Computed values

Task: estimate the HSEsol result for a 2D slab of ScSb3Te6.
Answer: conduction band minimum below the vacuum level 4.40 eV

Task: estimate the SevenNet-0 (machine-learned potential) result for monoclinic lanthanum yttrium oxide (LaYO3) [C2/m, No. 12].
Answer: V/N 15.3 A^3/atom

Q: What does DFT-HSE06 give for the (11-20) face of trigonal magnesium cadmium telluride (MgCd2Te3) [P3m1, No. 156] (4.6 Å thick)?
A: The calculated electronic band gap is 2.98 eV.

Q: What does MACE-MPA-0 (machine-learned potential) give for W substituting for Ti (W_Ti) in cubic Ti2MnCo intermetallic [Fm-3m, No. 225] (1 out of 16)?
A: The substitutional energy is 0.71 eV.

Task: estimate the DFT (LDA) result for r-BN [R3m, No. 160].
Answer: V/N 8.7 A^3/atom
Experiment gives BN (F-43m) a volume of 5.91 Å³/atom (diffraction).

Task: estimate the DFT-PBE result for triclinic Si6Ge5C [P1, No. 1] (remark: doubtful: it includes the strain energy of another functional's geometry).
Answer: E_form 0.15 eV/atom

Q: What does DFT-r2SCAN give for tetragonal GeSi5(100) surface [I-4m2, No. 119] (H-terminated 3.9 Å slab)?
A: The conduction band minimum below the vacuum level is 2.85 eV.

Task: estimate the PBE0@PBE result for the (110) face of sphalerite (ZnS) (17.0 Å thick).
Answer: calculated minimum vertical band gap 4.262 eV
When bulk ZnS (sphalerite, F-43m) is measured, the band gap is 3.6 eV (at Γ).

Task: estimate the DFT-r2SCAN result for a neutral Ni-site vacancy (V_Ni) in trigonal MnFeNi intermetallic [P3m1, No. 156] (relative to the pure elements, supercell of 27 atoms) (remark: doubtful: it includes the strain energy of another functional's geometry).
Answer: E_f -1.03 eV

Q: What does DFT-PBE give for monoclinic PtPdAu2 intermetallic [P2/m, No. 10]?
A: The DOS within ~0.4 eV of EF is 0.671 states/eV per atom.

Task: estimate the r2SCAN+SOC result for CsCl-type RuAl.
Answer: DOS within ~0.4 eV of EF 0.703 states/eV per atom

Q: What does DFT-PBE give for Pb substituting for In (Pb_In) (site 1 of 2) in orthorhombic indium scandium nitride (InSc2N3) [Amm2, No. 38] (1 out of 4)?
A: The calculated largest gap near EF is 0.394 eV and the calculated E_gap (HOMO-LUMO) is 0.000 eV.